Calculated properties

CuBS2 (space group I-42d), +4.5% uniaxial strain along [001] by GGA-PBEsol → unit cell dimension a 4.877 Å, unit-cell edge length c 9.417 Å, mass density 4.107 g/cm3, mean NN distance 2.026 Å, minimum first-shell coordination distance d_min of B 1.955 Å, first-shell B bond distance (max.) 1.955 Å [experiment: unstrained CuBS2 (I-42d): a = 5.044, c = 8.947 Å (powder X-ray diffraction)]
Pb4CdSe5 (space group I4/m) by HSE → calculated bandgap 1.2 eV
Pb2GeSiO8 (space group C2/m, monoclinic) by HSE → calculated minimum direct band gap 1.567 eV
W2Ag2CuAl3 (space group P4mm, tetragonal) by rMS-RPBEl → calculated bandgap 0.0 eV